First-principles data

At the PBE0@PBE level, the (11-20) surface of NaLaOSe (R3m) (16.0 Å film) shows an electron affinity (EA) of 1.67 eV.
According to r2SCAN+D3(BJ)-ATM, a substitutional Au impurity at the Zn site (site 2 of 2) in monoclinic Zn2InAl3O8 (Cm) (1/4 substitution) has a net spin magnetization integrated over the cell of 1 μB and a largest on-site spin moment of 0.270 μB.
At the GGA-PBEsol level, a substitutional Se impurity at the Br site (site 3 of 3) in monoclinic K2SnBr6 (potassium hexabromostannate) (P21/c) (4.17% Se-doped) shows a net spin magnetization integrated over the cell of 1.001 μB and a largest on-site spin moment of 0.450 μB.
At the GGA-PBE level, orthorhombic Ga3Al2P4As (Imm2) shows a calculated minimum direct energy gap of 1.407 eV.
According to GGA-PBEsol, a substitutional Se impurity at the Te site (next to 2 Bi and 1 Sb) in a sheet of BiSbTe3 (1/12 substitution) has a calculated maximum bandgap in the neighbourhood of the Fermi energy of 0.724 eV and a calculated gap between the highest occupied and lowest unoccupied levels of 0.724 eV.
At the GGA-PBE level, orthorhombic MgCdZnTe3 (Imm2) shows a V/N of 33.1 Å3/atom.
According to r²SCAN, the (100) face of orthorhombic Cd4ZnS3Se2 (Imm2) (8.2 Å thick layer) has an electron affinity (EA) of 4.04 eV.
At the PBEsol0 level, monoclinic YScInAlN4 (Pm) (remark: doubtful: it includes the strain energy of another functional's geometry) shows an E_mix (ref. YSc2AlN4 and YIn2AlN4, both R3m) of 18.84 meV/atom.
At the GGA-PBEsol level, a neutral vacancy on the H sublattice in goethite (HFeO2) (32 atoms per supercell) shows a net spin magnetization integrated over the cell of 1 μB and a largest on-site spin moment of 3.540 μB.
According to rSCAN, hexagonal NbWS2Te2 (P-6m2) (remark: doubtful: it includes the strain energy of another functional's geometry) has a formation energy from the elements of -0.60 eV per atom.
According to DFT-LDA, the (001) face of B1 yttrium monosulfide (21.8 Å thick layer) has a density of states within about 0.2 eV of the Fermi energy of 0.420 states/eV per atom.
At the GFN1-xTB (tight binding) level, tetragonal In3P2As (I-4m2) shows a V/N of 27.0 Å3/atom.
At the revPBE+D3(BJ) level, Se substituting for As (site 1 of 5) in Ga3Al2As5 (R3m) (1 in 20) (remark: doubtful: it includes the strain energy of another functional's geometry) shows a substitution energy E_sub of 0.37 eV.
At the r2SCAN+rVV10 level, the (010) face of orthorhombic Cd2HgSTe2 (Imm2) (6.7 Å thick layer) (remark: doubtful: it includes the strain energy of another functional's geometry) shows a γ_surf of 0.38 J/m2.
According to r²SCAN, an ultrathin sheet of BiSbSTe2 has a calculated E_gap of 1.07 eV.
At the PET-MAD-S 1.6 (machine-learned potential) level, monoclinic CsSrCl3 (cesium strontium chloride) (Cm) (remark: doubtful) shows a V/N of 36.4 Å3/atom.
According to HSEsol, the (11-20) face of rhombohedral Pb5S3SeTe (R3m) (8.6 Å thick layer) has a calculated minimum direct energy gap of 1.697 eV.
According to GGA-PBEsol, a substitutional O impurity at the N site (site 4 of 6) in trigonal ordered Sc0.5In0.5N (P3m1) (1/18 substitution) has a calculated maximum bandgap in the neighbourhood of the Fermi energy of 1.133 eV and a calculated gap between the highest occupied and lowest unoccupied levels of 0.000 eV.
According to DFT-LDA, the (110) face of C49 zirconium disilicide (3.6 Å thick layer) has a vacuum work function of 3.38 eV. When ZrSi2 (Cmcm) is measured, the work function is 3.8 eV (298 K).
At the PBE+D3(BJ) level, a sheet of BiSb3S3Te3 (Cm) (2 layers) (remark: doubtful) shows a VBM depth below vacuum of 5.03 eV.
At the MACE-MPA-0 (machine-learned potential) level, orthorhombic Be3ZnO4 (Amm2) shows a lowest Γ-point phonon frequency excluding acoustic modes (imaginary reported as negative) of 106.1 cm⁻¹.
According to PET-OMat-S (machine-learned potential), the (11-20) surface of In2Ga2AlAs5 (R3m) (6.2 Å film) has a γ_surf of 0.53 J/m2.
According to DFT-LDA, rhombohedral Li3In2 (R-3m) (remark: doubtful: it includes the strain energy of another functional's geometry) has a formation energy from the elements of -0.37 eV per atom. Measurements on Li3In2 (R-3m) find a formation enthalpy of -130.5 kJ/mol, or -0.2705 eV/atom (298 K, solution calorimetry in liquid tin).
According to r²SCAN, the (100) surface of tetragonal ZrOS (P4/nmm) (7.2 Å film) has a VBM depth below vacuum of 6.13 eV.